BaFeSb2O6 [R3] by DFT-r2SCAN => magnetization M 0.4 μ_B/atom
RbUO3 [Pm-3m] by DFT-HSE06 => magnetization M 0.2 μ_B/atom
CdMoF6 [R-3], -0.8% biaxial strain in the (0001) plane by DFT-HSE06 (remark: doubtful: it relaxed to a cell whose proportions differ from the given one's by over 8%) => magnetization M 0.2 μ_B/atom
Zr2Co3NiSi4 [P-4m2] by DFT (LDA) => magnetization M 0.0 μ_B/atom
TaNbCo4 [P63mc], spins alternating (11-20) planes by DFT-PBEsol => magnetization M 0.0 μ_B/atom
CrPt2Ni [I-4m2] by DFT (LDA) => magnetization M 0.0 μ_B/atom
RbCrTeO6 [P312], at 5 GPa by DFT-HSE06 => magnetization M 0.1 μ_B/atom
CsMnVF6 [P312] by EV93 => magnetization M 0.8 μ_B/atom
MnCo3 [P4/mmm] by DFT (LDA) => magnetization M 1.8 μ_B/atom; vs experimental value: Co0.75Mn0.25 (alloy, Fm-3m): saturation moment per atom = 0.5 μB (magnetisation)
Mn2Co3NiAu2N [Fmm2] by vdW-DF-cx => magnetization M 1.1 μ_B/atom
HfCrRuAl [F-43m], +2.4% biaxial strain in the (111) plane by DFT-PBEsol (remark: doubtful: the k-mesh, or the interpolation on it, may be too coarse) => magnetization M 0.7 μ_B/atom
Ru4Rh3Co [Pm], +1.6% biaxial strain in the (001) plane by BEEF-vdW => magnetization M 0.2 μ_B/atom
Fe3Se2 [Cmcm] by DFT-PBEsol => magnetization M 0.9 μ_B/atom
V2SSe3 [Pmn21], +3% biaxial strain in the (001) plane, other dimensions held by r²SCAN+rVV10 => magnetization M 0.4 μ_B/atom
Ag2FeCuP2O8 [P-4], +1.5% uniaxial strain along [001] by r²SCAN+rVV10 => magnetization M 0.4 μ_B/atom
VTaFe4 [F-43m] by LDA (VWN) (remark: doubtful) => magnetization M 0.7 μ_B/atom